Simulation summary

Within PBE+D3(BJ), Ga₂InSb₃ (Imm2, #44) is found to have a volume of 31.1 Å³ per atom.

GaIn₃P₄ (Amm2, #38) was studied in DFT-PBEsol, where its lattice parameter a equals 4.078 Å, its lattice parameter b equals 8.161 Å, its c lattice constant equals 11.55 Å, its mass density equals 4.650 g cm⁻³, its average distance from each atom to its closest neighbor equals 2.453 Å and its shortest Ga–X distance (X in the first shell) equals 2.389 Å.

InSc₂Y₂N₅ (I4mm, #107) (under biaxial strain of +2% in the (001) plane) was studied in DFT-PBEsol, where its lattice parameter a equals 3.376 Å, its c lattice constant equals 23.07 Å, its mass density equals 5.716 g cm⁻³, its average distance from each atom to its closest neighbor equals 2.256 Å, its d_max from N to its first coordination shell equals 2.454 Å and its out-of-plane strain ε⊥ for the (001) orientation equals -1.371 %.

TiGe₂O₆ (C2, #5) (at the lattice parameters of TiSi₂O₆) was studied in DFT-HSE06, where its computed minimum direct band gap equals 6.160 eV.

As measured, unstrained NiPtCoFe (alloy, Fm-3m) has a saturation moment per atom of 1.452 μB (50 K, isothermal magnetization). Within SCAN, NiPtCoFe (Pmmm, #47) ((001) plane strained biaxially by +1.6%, remaining dimensions unchanged) is found to have a magnetic moment per atom of 1.56 Bohr magnetons per atom.

Within PET-OMat-S (machine-learned potential), NbHfO₄ (P4̄m2, #115) (+1% [001] uniaxial strain) is found to have an energy relative to the unstrained structure of 0.759 meV/atom and a uniaxial stress (+ tensile, − compressive) of 2.163 GPa.

A nanosheet of BiSbTe₃ was studied in DFT-PBE, where its CBM depth below vacuum equals 4.48 eV.

Within DFT-PBE, WMoN2 (Pmm2) (+3% biaxial strain in the (001) plane, other dimensions held) is found to have a lowest zone-center optical phonon frequency (negative if imaginary) of -95.38 1/cm.

Within MACE-MPA-0 (machine-learned potential), Zn₂HgMgO₄ (Ima2, #46) is found to have a Hill-averaged shear modulus GH of 27.01 GPa and a VRH Young's modulus of 74.11 GPa.

Zn₂SiGeP₄ (Pc, #7) was studied in DFT (LDA), where its volume equals 18.7 Å³ per atom.

Within DFT-PBEsol, anti-PbCl2-type rubidium sulphide (remark: without LO-TO splitting) is found to have a highest-frequency Γ mode without LO–TO splitting of 190 1/cm.

Measurements on MoN (P-6m2) find a = 2.86, c = 2.804 Å (WC type). Measurements on MoN (hexagonal) find a density of 9.2 g/cm³ (298 K). WC-type molybdenum mononitride was studied in DFT-PBEsol, where its mass density equals 9.239 g cm⁻³, its average distance from each atom to its closest neighbor equals 2.165 Å, its lattice parameter a equals 2.843 Å, its c lattice constant equals 2.824 Å and its mean Mo-site bond distance (CN = 6) equals 2.165 Å.

P (elemental phosphorus) (Cmce, #64) (pressure: 1 GPa) was studied in DFT (LDA), where its density of electronic states g(E) within roughly 0.2 eV on either side of the Fermi level equals 0.087 states/eV per atom.

Pb₂SSe (R3̄m, #166) was studied in DFT-PBE, where its volume equals 28.4 Å³ per atom.

Mo₄TiZrN₆ (P3̄m1, #164) (under biaxial strain of +2.25% in the (0001) plane) was studied in DFT (LDA), where its density of electronic states g(E) within roughly 0.4 eV on either side of the Fermi level equals 0.399 states/eV per atom.

Within DFT-PBE, Rb4FeSbCl12 (P4/mmm) (-2% biaxial strain in the (001) plane) is found to have a volume of 30.5 Å³ per atom.

In experiments on Ga0.75In0.25Sb (alloy, F-43m) at ambient pressure, the band gap is 0.5 eV (polycrystal, 300 K, electrical and optical). Within DFT-PBE, Ga₃InSb₄ (R3m, #160) (pressure: 8 GPa) (remark: doubtful: the gap is so narrow that the bands may be crossed or inverted) is found to have a computed minimum direct band gap of 0.109 eV.

Within PET-MAD-S 1.6 (machine-learned potential), wurtzite AlAs (P63mc) (-2.4% uniaxial strain along [11-20]) is found to have an energy relative to the unstrained structure of 4.613 meV/atom and a uniaxial stress (+ tensile, − compressive) of -2.742 GPa.

AlB₇N₈ (P6̄m2, #187) was studied in PET-OMAD-S+D3(BJ) (machine-learned potential), where its volume equals 9.9 Å³ per atom.

rock-salt niobium(IV) carbide (Fm3̄m, #225) was studied in DFT-r2SCAN, where its density of electronic states g(E) within roughly 0.2 eV on either side of the Fermi level equals 0.356 states/eV per atom and its mean magnitude of the group velocity on the Fermi surface equals 8.420 10⁵ m/s.

MnHgTe₂ (P4̄m2, #115) (under biaxial strain of +1.5% in the (001) plane) was studied in MACE-MPA-0 (machine-learned potential), where its volume equals 35.1 Å³ per atom.

MnCoPd (P3m1) was studied in SevenNet-0 (machine-learned potential), where its enthalpy of formation equals 0.09 eV/atom.

RhGe (rhodium monogermanide) (Pm3̄m, #221) was studied in DFT-PBEsol, where its density of electronic states g(E) within roughly 0.2 eV on either side of the Fermi level equals 1.194 states/eV per atom.

Within DFT-PBEsol, MnNiAsBr (P3m1) (at 4 GPa) is found to have a magnetic moment per atom of 0.73 Bohr magnetons per atom.